Th2Cu (I4/mcm): calculated and measured properties

Volume
- lab: 26.00 Å³/atom (diffraction)
- calculated, PET-MAD-S 1.6 (machine-learned potential): 25.64 Å³/atom
- calculated, DFT (r2SCAN): 25.47 Å³/atom
- calculated, r2SCAN+SOC: 25.46 Å³/atom
- calculated, SevenNet-0 (machine-learned potential): 25.57 Å³/atom
- calculated, DFT (PBE): 25.64 Å³/atom
- calculated, PET-OMat-S (machine-learned potential): 25.7 Å³/atom
- calculated, DFT (PBEsol): 24.37 Å³/atom
- calculated, r2SCAN+rVV10: 25.03 Å³/atom
- calculated, MACE-MPA-0 (machine-learned potential): 26.06 Å³/atom

Superconducting temperature
- lab: 3.49 K
- calculated, isotropic Eliashberg theory in PBEsol: 3.1 K
- calculated, anisotropic Eliashberg theory in PBEsol: 3.2 K

Lattice constant a
- lab: 7.28 Å (CuAl2 type (C16), X-ray powder diffraction)
- lab: 7.324 Å (diffraction)
- calculated, DFT (r2SCAN): 7.316 Å